DFT results

PtNb2Se6 in C2/m
functional: PET-OMat-S (machine-learned potential)
remark: doubtful: it includes the strain energy of another functional's geometry
E_f: -0.62 eV/atom

C4N5S3 in P-1, at 1 GPa
functional: r²SCAN+D3(BJ)
lattice constant a: 4.075 angstrom
unit-cell edge length b: 8.271 angstrom
c: 9.740 angstrom
ρ: 2.311 g/cc
mean nearest-neighbour distance: 1.427 angstrom
shortest bond length from N to its first coordination sphere: 1.322 angstrom
measured: C4N5S3 (P-1): a = 4.446, b = 8.407, c = 9.671 Å (single crystal, 293 K, single-crystal X-ray diffraction, on the paper's own axes)

CuF₆Rb in R3̄
functional: DFT (PBEsol)
remark: doubtful: two programs disagree under PBEsol
computed energy band gap: 0.83 eV

InLu₄Pd₅ in P4/mmm
functional: r2SCAN meta-GGA
ρ: 11.47 g/cc
mean nearest-neighbour distance: 2.925 angstrom
lattice constant a: 3.400 angstrom
c: 16.86 angstrom
average nearest-neighbor distance at the 8-coordinate Lu site: 2.954 angstrom